According to Stillinger-Weber (force field), rhombohedral Hg2Zn3Se4Te (#160) (under an applied pressure of 4 GPa) has a volume per atom of 24.6 A^3/atom.
According to r²SCAN, orthorhombic Co6Zn3Si2Ge (#65) has a volume per atom of 11.0 A^3/atom.
According to GGA-PBEsol, tetragonal GaAlNSb (#115) has a volume per atom of 18.2 A^3/atom.
According to PBEsol+D3(BJ), tetragonal AgAlSe2 (silver aluminium diselenide) (#115) (biaxial ε_∥ = +0.75%, (001) plane) has a volume per atom of 23.5 A^3/atom. When unstrained AgAlSe2 (I-42d) is measured, the volume is 23.83 Å³/atom (diffraction).
At the SevenNet-l3i5 (machine-learned potential) level, SrTa2S5O (Cm) shows a volume per atom of 22.7 A^3/atom.
According to PET-OMAD-S (machine-learned potential), cubic Be4IrGa (#216) has a volume per atom of 9.5 A^3/atom.
At the PET-MAD-S 1.6 (machine-learned potential) level, trigonal Rb2AgRhH6 (#164) shows a volume per atom of 16.4 A^3/atom.
According to HSE, BaSr2V2O8 (R3m) has a volume per atom of 14.8 A^3/atom.